Compound & Symmetry & System & expt. & Theory & Remark & Result \\
\hline
B$_5$N$_4$P & Imm2 & - & - & DFT (PBEsol) & doubtful: the average over energy may be far from the value at the Fermi level itself, and can even change the other way & density of states within about 0.4 eV of the Fermi level 0.010 states/eV per atom \\
Na2Li2IrO4 & C2/m & - & - & HSE06 hybrid DFT & doubtful: the run may have ended in a false, metastable or unconverged electronic or spin state & calculated gap between filled and empty levels 0.126 eV \\
Ga$_2$AlNP$_2$ & P3m1 & - & - & DFT-LDA & doubtful: it includes the strain energy of another functional's geometry & formation energy -0.45 eV per atom \\
YCo$_4$Sn$_2$Ge$_4$ & I$\bar{4}$2m & - & - & DFT (PBEsol) & - & bulk modulus 136 GPa \\
Nb3Mo2Ru & Cmmm & - & - & r2SCAN meta-GGA & - & calculated band gap 0.00 eV \\
Ni3B & P1 & - & - & DFT-LDA & - & density of states within about 0.4 eV of the Fermi level 0.852 states/eV per atom \\
Nb$_8$Ni(100) surface & I4/mmm & slab thickness = 14.3 Å & - & DFT (PBEsol) & - & work function 3.76 eV \\
BaPd4Ge4 & I4/m & - & - & MACE-MPA-0 (machine-learned potential) & - & volume 20.1 Å³ per atom \\
hcp nickel(10$\bar{1}$1) surface & P6$_3$/mmc & slab thickness = 7.5 Å & - & DFT (PBEsol) & - & mean distance to the nearest neighbour 2.408 Å; distance between the film's outermost nuclei 5.811 Å; shortest distance between two atoms 2.395 Å \\
Co5Ag3 & P2/m & - & - & PBEsol+DMFT & - & largest lasting moment of a d shell in the paramagnet 1.338 μB; largest instantaneous moment of a d shell 1.766 μB \\
pyrite platinum dinitride & - & Mn atom occupying a Pt lattice site, 1-in-16 replacement & - & PBEsol+SOC & - & net spin moment of the cell 2.995 μB; largest spin moment on one atom 2.985 μB; largest orbital moment on one atom, in size 0.007 μB \\
LaPd3Ni2 & P6/mmm & - & - & r2SCAN meta-GGA & - & density of states within about 0.4 eV of the Fermi level 0.986 states/eV per atom \\
Sc2V2O7 & C2/m & S substituting for O (2-fold site), 7.14% S & - & HSE06 hybrid DFT & doubtful & calculated widest gap near the Fermi level 2.232 eV \\
CaNi2Ga & P63/mmc & - & - & HISS & - & density of states within about 0.2 eV of the Fermi level 0.431 states/eV per atom \\
In3BN4 & P63mc & - & - & HSE06 hybrid DFT & - & lattice constant a 6.552 Å; lattice constant c 5.334 Å \\
Sb3AsTe3 & C2/m & - & - & rVV10 & - & lattice constant a 7.463 Å; lattice constant b 4.318 Å; lattice constant c 28.09 Å \\
6H-BaFeO3 & P63/mmc & K substituting for Ba (site 2 of 2), 1 in 6 & - & MS-PBEl & doubtful: it includes the strain energy of another functional's geometry & substitution energy 3.69 eV \\
Ta2ReS5Se & Cm & - & - & rVV10 & without LO-TO splitting & highest zone-center phonon 377 cm⁻¹ \\
rocksalt cobalt monocarbide & - & - & - & HSE06 hybrid DFT & - & volume 7.7 Å³ per atom \\
MnFeCoPd(110) surface & P4mm & slab thickness = 3.8 Å & - & DFT (PBEsol) & - & work function 4.77 eV \\
In$_3$GaAl$_2$As$_6$ & Cm & Pb atom occupying an In lattice site (site 2 of 3), 1-in-9 replacement & - & vdW-DF3-opt1 & doubtful: it includes the strain energy of another functional's geometry & substitution energy 1.30 eV \\
GeSi5 & P2/c & neutral Si-on-Ge antisite, 48-atom cell, Ge-rich & - & DFT-LDA & doubtful: it includes the strain energy of another functional's geometry & formation energy -0.01 eV \\
B2 CaPd & - & - & - & DFT (PBEsol) & - & formation energy -0.61 eV per atom \\
3R beta-CuCNS & R3m & Se atom occupying a S lattice site, 1-in-8 replacement & undoped CuCNS (beta, hexagonal (rhombohedral), R3m): band gap 3.6 eV (powder, UV-visible absorption) & r2SCAN+D3(BJ) & - & calculated widest gap near the Fermi level 2.282 eV; calculated gap between filled and empty levels 2.282 eV \\
Sr$_2$CuO$_2$Cl$_2$ (SCOC) & I4/mmm & Te atom occupying a Cl lattice site, 1-in-10 replacement & - & DFT (PBEsol) & - & substitution energy 3.67 eV \\
La$_2$ZnIn(110) surface & P4/mmm & slab thickness = 5.3 Å & - & vdW-DF2 & doubtful: it includes the strain energy of another functional's geometry & surface energy 0.66 J/m² \\
Be2SiGePSbAs2 & P1 & - & - & B1WC & - & calculated band gap 0.78 eV \\
MgRhGa & P31m & Sn atom occupying a Mg lattice site, 1-in-9 replacement & - & r2SCAN meta-GGA & - & density of states within about 0.4 eV of the Fermi level 0.360 states/eV per atom \\
Ti$_6$CoCu$_5$(010) surface & Cmm2 & slab thickness = 19.4 Å & - & HSE06 hybrid DFT & - & calculated band gap 0.00 eV \\
In2Al2BAs5 & Cm & - & - & PET-OMat-S+D3(BJ) (machine-learned potential) & - & volume 22.7 Å³ per atom \\
Ni$_2$AuAgSn$_4$(010) surface & C2/m & slab thickness = 8.2 Å & - & r2SCAN+rVV10 & - & density of states within about 0.2 eV of the Fermi level 0.627 states/eV per atom \\
Cs$_3$RbCa$_2$H$_8$ & Amm2 & - & - & MACE-MPA-0+D3(BJ) (machine-learned potential) & - & shear modulus (Hill average) 12.68 GPa; Young's modulus (Hill average) 32.35 GPa; highest zone-centre vibration of the computed cell 1271 cm⁻¹; energy of mixing from Cs2CaH4 and Rb2CaH4 in the I4/mmm structure 2.156 meV/atom; Poisson's ratio (Hill average) 0.275; longitudinal speed of sound in a polycrystal 3.625 km/s \\